Computed values

We ran vdW-DF-cx on Al₂GaZn₂ [I4/mmm, tetragonal] and found that its DOS near E_F (about ±0.2 eV) is 0.316 states/eV per atom.
When N₆NbTa₄V [P6̄, hexagonal] is calculated with MACE-MPA-0 (machine-learned potential), the cell volume per atom is 10.9 A^3/atom.
When ordered Hf₀.₈Zr₀.₂S₁.₈Te₀.₂ [P3m1, trigonal] (uniaxially strained by +3% along [112̄0], zero transverse strain) is calculated with optB88-vdW, the calculated bandgap energy is 0.00 eV.
We ran DFT-PBEsol on LuO₄W [P2/c, monoclinic] (at 20 gigapascals) and found that its lowest Γ-point phonon frequency excluding acoustic modes (imaginary reported as negative) is 100.5 cm^-1.
We ran DFT-r2SCAN on AgCu2I4 [P-42m] (-1.2% biaxial strain in the (001) plane) and found that its ε_⊥ (normal to the (001) plane) is 1.756 %.
When GaK₂O₄Sc [P2/m, monoclinic] is calculated with DFT-HSE06, the density is 4.132 g/cm³, the average distance from each atom to its closest neighbor is 2.227 Å, the unit cell dimension a is 5.423 Å, the unit-cell edge length b is 3.134 Å, the c-axis length is 6.344 Å and the cell angle beta (conventional cell) is 106.8 degrees.
We ran DFT-HSE06 on ordered Si₀.₆₂₅Ge₀.₃₇₅ [P1, triclinic] and found that its formation energy is 0.19 eV per atom.
When As₂Au₃CsRb₂ [R3̄m, rhombohedral] is calculated with DFT-r2SCAN (remark: without LO-TO splitting), the maximum zone-center phonon frequency (no LO-TO splitting) is 217 cm^-1.
We ran DFT-HSE06 on GaN₄Sc₂Y [Pmmm, orthorhombic] (in the unit cell of YSc₂InN₄) and found that its calculated smallest valence-to-conduction band gap at the same k-point is 1.636 eV.
We ran r²SCAN+D3(BJ) on InPS₃ [C2/m, monoclinic] and found that its lowest Γ-point phonon frequency excluding acoustic modes (imaginary reported as negative) is -245.0 cm^-1.
We ran rev-vdW-DF2 on GeP₂Pb [I4̄2d, tetragonal] (in the unit cell of CdGeP₂) and found that its DOS near E_F (about ±0.2 eV) is 0.332 states/eV per atom.
We ran DFT-PBEsol on As₂Ga₂MgO₇ [R32, rhombohedral] (remark: doubtful) and found that its electron effective mass is 0.67 m0.
When L12 CrPt3 [Pm-3m] (-0.75% biaxial strain in the (001) plane) is calculated with WC, the total magnetic moment per atom is 0.66 μB/atom. Experimentally, unstrained Cr0.25Pt0.75 (Pm-3m) has a saturation moment per atom of 0.63 μB (spontaneous magnetization).
When Hf2Ru3Sn [P-3m1] is calculated with DFT-PBEsol (remark: doubtful: the gap is so narrow that the bands may be inverted), the electron effective mass is 0.25 m0.
We ran HISS on CoNi4 [Immm] (remark: doubtful: the cell isn't fully relaxed) and found that its cell volume per atom is 12.2 A^3/atom.
When Cr₂MoN₄V [P3m1, trigonal] (+2.4% equibiaxial strain in (0001)) is calculated with HSEsol+SOC, the cell volume per atom is 8.7 A^3/atom.
When P₂RhSc₆ [P6̄2m, hexagonal] is calculated with DFT-HSE06, the lowest Γ-point phonon frequency excluding acoustic modes (imaginary reported as negative) is 78.34 cm^-1.
We ran DFT-PBEsol on CaMgSe₂ [R3̄m, rhombohedral] (remark: without LO-TO splitting) and found that its maximum zone-center phonon frequency (no LO-TO splitting) is 285 cm^-1.
We ran GFN1-xTB (tight binding) on CGeSi₅Sn [Pmm2, orthorhombic] (+6.75% shear deformation between [001] and [010]) and found that its DOS near E_F (about ±0.2 eV) is 0.105 states/eV per atom, its E(ε) − E(0) is 13.37 meV/atom and its shear component of the stress tensor is 3.100 GPa.
We ran DFT-r2SCAN on zincblende BeS [F4̄3m, cubic] (-1% strain applied along the [001] axis) (remark: without LO-TO splitting) and found that its maximum zone-center phonon frequency (no LO-TO splitting) is 560 cm^-1.
We ran DFT-PBEsol on BeCs₄Sb₂ [R3̄m, rhombohedral] and found that its c13 is 5.35 GPa, its c33 is 28.98 GPa, its c44 is 3.64 GPa, its Hill-averaged Poisson ratio is 0.317, its polycrystalline longitudinal elastic wave velocity v_l is 2.180 km s⁻¹ and its transverse acoustic velocity v_T in polycrystalline form is 1.128 km s⁻¹.
We ran DFT-r2SCAN on AlMnNiRu [F4̄3m, cubic] (+1.5% strain applied along the [001] axis) and found that its total magnetic moment per atom is 1.02 μB/atom.
When AlCuPt₂ [Pmmm, orthorhombic] is calculated with PET-MAD-S 1.6 (machine-learned potential) (remark: without LO-TO splitting), the maximum zone-center phonon frequency (no LO-TO splitting) is 299 cm^-1.
We ran PBEsol+DMFT on MgZrNi2 [Fm-3m] and found that its highest long-lived on-site d-electron moment in the paramagnetic (PM) phase is 0.087 μ_B, its largest instantaneous d-electron local moment is 0.994 μ_B and its m*/m_band is 1.235.